Computed values

| formula | symmetry | experimental value | theory | result |
|---|---|---|---|---|
| KLiTe | P4/nmm | - | PBE | net spin moment 0.0 μB/atom |
| stannite copper zinc germanium sulfide | I4̄2m, No. 121 | Debye temperature = 340 K (polycrystal, from elastic constants, from ultrasonic pulse-echo speeds of sound) | r²SCAN, from the elastic constants | longitudinal elastic wave velocity of the polycrystalline aggregate 5.49 km/s; polycrystalline shear wave velocity vs 2.90 km/s; elastic Debye temperature 361 K |
| BFe₂Mn₄Si₂ | Amm2, No. 38 | - | r2SCAN | max. atomic moment 3.11 μ_B; saturation magnetization 1.84 T; absolute value of the spin polarization at EF 36 %; energy gain of the FM state over the most stable alternative spin configuration 25 meV per magnetic atom |
| HfV₂ | P6/mmm, No. 191 | HfV2 (C15 Laves (MgCu2 type), Fd-3m): band gap = 0 eV (a metal, no gap) | PBE | calculated bandgap 0.0 eV |
| Li₂NiO₃ | Immm, No. 71 | - | r2SCAN | formation energy from the elements -1.6 eV atom⁻¹ |
| CoScSi | Pnma, No. 62 | - | r2SCAN | mean atomic volume 14 Å³/atom |
| lithium tetraselenophosphate (Li₃PSe₄) | I4̄2m, No. 121 | - | r2SCAN | calculated bandgap 2.3 eV |
| Cu₄MgZr₃ | Im3̄m, No. 229 | - | PBE | bulk modulus B0 108 GPa |
| Na2CdO2 | P21/c | - | r2SCAN | mean atomic volume 14 Å³/atom |
| FePO4 | P6422 | FePO4 (Pnma): ordered moment = 4.15 μB (for Fe, at 2 K, by neutron diffraction, on a powder) | r²SCAN+U | max. atomic moment 3.85 μ_B; saturation magnetization 0.00 T; energy gain of the FM state over the most stable alternative spin configuration -25 meV per magnetic atom |
| CrMn₃RbS₄ | P2, No. 3 | - | r2SCAN | density 3.14 g/cm^3; decomposition energy (negative if stable) 39 meV atom⁻¹; cohesive energy of the solid 3.95 eV atom⁻¹ |
| CaCs₄F₁₂Ni₃ | R3̄m, No. 166 | - | r2SCAN | mean atomic volume 17 Å³/atom |